Simulation summary

| Compound | Space group | System | Theory | Remark | Result | lab value |
|---|---|---|---|---|---|---|
| wurtzite GaN with Dy on 16.7% of the cation sites | - | stress-free, one quasi-random Ga40Dy8N48 cell | PBEsol | not checked against measurements | a-axis lattice parameter 3.287 Å; cell parameter c 5.257 Å | - |
| wurtzite AlN with Mg on 33.3% of the cation sites and V on 16.7% of the cation sites | - | stress-free, one quasi-random Al24Mg16V8N48 cell | r²SCAN+rVV10 | not checked against measurements | a-axis lattice parameter 3.212 Å; cell parameter c 5.014 Å | - |
| Zn-Ta co-doped h-BN-like AlN (16.7% Zn, 8.33% Ta of cation sites), constrained to be planar | - | relaxed lattice parameters and positions (zero stress), one Al36Zn8Ta4N48 SQS, no configurational averaging | PBEsol | not checked against measurements | a-axis lattice parameter 3.351 Å; cell parameter c 4.251 Å | - |
| vacancy-compensated Ti-doped rocksalt Al0.67Sc0.33N (Ti on 12.5% and vacancies on 4.17% of all cation sites) | - | relaxed lattice parameters and positions (zero stress), one Al24Sc16Ti6N48 SQS, no configurational averaging | r²SCAN | not checked against measurements | a-axis lattice parameter 4.248 Å | - |
| (Ta, N) co-doped anatase TiO2 (1 Ta_Ti + 1 N_O in 16 f.u.) | - | lowest-energy config. found, stress = 0, SG Pm, ideal anatase axes a ≤ b | PBEsol | not checked against measurements | cell length a 3.771 Å; b 3.793 Å; unit-cell edge length c 9.590 Å; cell volume per formula unit 34.29 Å^3 | - |
| rock salt Al0.75Sc0.25N with Gd on 2.08% of the cation sites | - | stress-free, one quasi-random Al35Sc12GdN48 cell | r²SCAN+rVV10 | not checked against measurements | a-axis lattice parameter 4.197 Å | - |
| Ca-Ti co-doped h-BN-like AlN (12.5% Ca, 12.5% Ti of cation sites), constrained to be planar | - | relaxed lattice parameters and positions (zero stress), one Al36Ca6Ti6N48 SQS, no configurational averaging | LDA | not checked against measurements | a-axis lattice parameter 3.376 Å; cell parameter c 4.224 Å | - |
| Ca-Ti co-doped h-BN-like AlN (4.17% Ca, 4.17% Ti of cation sites), constrained to be planar | - | relaxed lattice parameters and positions (zero stress), one Al44Ca2Ti2N48 SQS, no configurational averaging | LDA | not checked against measurements | a-axis lattice parameter 3.312 Å; cell parameter c 4.138 Å | - |
| TiO2:Ca (rutile, 1 Ca_Ti + 1 V_O in 12 f.u.) | - | minimum-energy configuration among those examined, no residual stress, sp. gr. P1, rutile parent-cell axes (a ≤ b) | PBEsol | not checked against measurements; the rutile cell is partly reconstructed; the rutile cell can't hold a distortion that may lower it | cell length a 4.623 Å; b 4.626 Å; unit-cell edge length c 2.958 Å; cell volume per formula unit 31.62 Å^3; largest deviation of α, β or γ from 90° 1.0 degrees | - |
| wurtzite AlN with Li on 4.17% of the cation sites and V on 4.17% of the cation sites | - | stress-free, one quasi-random Al44Li2V2N48 cell | PBEsol | not checked against measurements | a-axis lattice parameter 3.124 Å; cell parameter c 4.976 Å | - |
| perovskite-type KNbO3 | - | (001) epilayer with -3% biaxial strain, sp. gr. P4mm, pseudocubic a ≤ b | LDA | not checked against measurements | cell length a 3.845 Å; b 3.845 Å; unit-cell edge length c 4.113 Å; cell volume per formula unit 60.81 Å^3; average cation–anion–cation bond angle between linked octahedra 170.6 degrees | - |
| zincblende Al0.67Sc0.33N with 25% Ga cation substitution | - | relaxed lattice parameters and positions (zero stress), one Al20Sc16Ga12N48 SQS, no configurational averaging | r²SCAN+rVV10 | - | a-axis lattice parameter 4.562 Å | - |
| perovskite SrTiO3 with 2 Y substituting for Sr and 1 Sr vacancy per 4 formula units | - | most stable configuration found, stress-free, Pm symmetry, pseudocubic setting (a ≤ b ≤ c) | r²SCAN+rVV10 | not checked against measurements | cell length a 3.788 Å; b 3.825 Å; unit-cell edge length c 3.850 Å; cell volume per formula unit 55.78 Å^3; average cation–anion–cation bond angle between linked octahedra 152.9 degrees; largest deviation of α, β or γ from 90° 1.2 degrees | - |
| wurtzite-structure GaN containing 25 at.% zinc and 25 at.% silicon relative to total cations | - | relaxed lattice parameters and positions (zero stress), one Ga24Zn12Si12N48 SQS, no configurational averaging | r²SCAN+rVV10 | not checked against measurements | a-axis lattice parameter 3.133 Å; cell parameter c 5.099 Å | - |
| β-Si3N4 | P63/m, no. 176 | - | PBEsol | - | a-axis length 7.626 Å; cell parameter along the c axis 2.911 Å | a = 7.595, c = 2.902 Å (β, X-ray diffraction) |
| polar orthorhombic (Pca21) HfO2 with Sr on 3.12% of the cation sites and compensating vacancies on 1.56% of the O sites | - | (111) film at -1% biaxial strain, one quasi-random Hf31SrO63 cell | r²SCAN+rVV10 | not checked against measurements | a-axis lattice parameter 5.221 Å; lattice parameter b 5.005 Å; cell parameter c 5.049 Å | - |
| Y-doped layered hexagonal Al0.75Sc0.25N (16.7% of cation sites, layers held flat) | - | epitaxially strained to the (0001) plane of the wurtzite phase at -1% biaxial strain, single Al28Sc12Y8N48 SQS | LDA | not checked against measurements | a-axis lattice parameter 3.301 Å; cell parameter c 4.556 Å | - |
| hexagonal SrAg5 intermetallic | P6/mmm, no. 191 | - | r²SCAN | - | a-axis length 5.702 Å; cell parameter along the c axis 4.609 Å | a = 5.644, c = 4.631 Å (diffraction) |
| Ce-alloyed polar Pca2₁ ZrO2 with Ce on 6.25% of cation sites | - | (001) film, +2% biaxial strain, one Zr30Ce2O64 SQS | r²SCAN+rVV10 | not checked against measurements | a-axis lattice parameter 5.394 Å; lattice parameter b 5.189 Å; cell parameter c 5.050 Å | - |
| wurtzite-structure GaN containing 12.5 at.% beryllium and 12.5 at.% hafnium relative to total cations | - | relaxed lattice parameters and positions (zero stress), one Ga36Be6Hf6N48 SQS, no configurational averaging | r²SCAN | not checked against measurements | a-axis lattice parameter 3.202 Å; cell parameter c 5.115 Å | - |
| Ga-doped polar orthorhombic Hf0.5Zr0.5O2 (Pca2₁) with Ga on 12.5% of cation sites and charge-compensating vacancies on 3.12% of O sites | - | (001) film, 0% biaxial strain, one Hf14Zr14Ga4O62 SQS | PBEsol | not checked against measurements | a-axis lattice parameter 5.244 Å; lattice parameter b 5.013 Å; cell parameter c 5.056 Å | - |
| polar Pca2₁ phase of ZrO2 with 6.25 cat.% Y and 6.25 cat.% Nb | - | relaxed lattice parameters and positions (zero stress), one Zr28Y2Nb2O64 SQS, no configurational averaging | HSE06 | not checked against measurements | a-axis lattice parameter 5.276 Å; lattice parameter b 5.065 Å; cell parameter c 5.092 Å | - |
| wurtzite AlN with Mg on 8.33% of the cation sites and Si on 8.33% of the cation sites | - | (0001) film at +2% biaxial strain, one quasi-random Al40Mg4Si4N48 cell | LDA | not checked against measurements | a-axis lattice parameter 3.156 Å; cell parameter c 4.886 Å | - |
| Mg-Hf co-doped h-BN-like GaN (4.17% Mg, 4.17% Hf of cation sites), constrained to be planar | - | relaxed lattice parameters and positions (zero stress), one Ga44Mg2Hf2N48 SQS, no configurational averaging | LDA | not checked against measurements | a-axis lattice parameter 3.307 Å; cell parameter c 4.642 Å | - |
| TiO2/ZrO2 superlattice (rutile phase, (001) stacking) | - | 2 + 2 cation planes per period, relaxed to zero stress, I-4, axes of the ideal rutile cell chosen so that a ≤ b | PBEsol | not checked against measurements | cell length a 4.729 Å; b 4.729 Å; unit-cell edge length c 3.096 Å; cell volume per formula unit 34.63 Å^3 | - |
| polar orthorhombic (Pca21) ZrO2 with Al on 6.25% of the cation sites, compensating vacancies on 1.56% of the O sites and uncompensated vacancies on 3.12% of the O sites | - | stress-free, one quasi-random Zr30Al2O61 cell | LDA | not checked against measurements | a-axis lattice parameter 5.181 Å; lattice parameter b 4.991 Å; cell parameter c 4.994 Å | - |
| Mg-doped polar orthorhombic Hf0.5Zr0.5O2 (Pca2₁) with Mg on 6.25% of cation sites and charge-compensating vacancies on 3.12% of O sites | - | (001) film, +2% biaxial strain, one Hf15Zr15Mg2O62 SQS | r²SCAN+rVV10 | not checked against measurements | a-axis lattice parameter 5.324 Å; lattice parameter b 5.146 Å; cell parameter c 5.020 Å | - |
| hexagonal LuRhSn intermetallic | P-62m, no. 189 | - | r²SCAN | - | a-axis length 7.540 Å; cell parameter along the c axis 3.661 Å | a = 7.529, c = 3.646 Å (Fe2P type, X-ray diffraction) |
| wurtzite ZnO with Mg on 50% of the cation sites, with the dopants confined to every second basal plane | - | stress-free, Zn24Mg24O48 cell | r²SCAN | not checked against measurements | a-axis lattice parameter 3.261 Å; cell parameter c 5.130 Å | - |
| (Zn, La) co-substituted perovskite SrTiO3 (1 Zn on Ti sites and 2 La on Sr sites per 8 formula units) | - | zero-stress geometry in P1, lowest-energy atomic arrangement found, axes chosen so that apc ≤ bpc ≤ cpc | PBEsol | not checked against measurements | cell length a 3.894 Å; b 3.902 Å; unit-cell edge length c 3.913 Å; cell volume per formula unit 59.45 Å^3; average cation–anion–cation bond angle between linked octahedra 164.7 degrees; largest deviation of α, β or γ from 90° 0.2 degrees | - |
| rock-salt Al0.75Sc0.25N doped with 25 at.% Ga (cation basis) | - | relaxed lattice parameters and positions (zero stress), one Al24Sc12Ga12N48 SQS, no configurational averaging | r²SCAN+rVV10 | - | a-axis lattice parameter 4.211 Å | - |
| zincblende AlN with 8.33% Dy cation substitution | - | relaxed lattice parameters and positions (zero stress), one Al44Dy4N48 SQS, no configurational averaging | r²SCAN+rVV10 | not checked against measurements | a-axis lattice parameter 4.438 Å | - |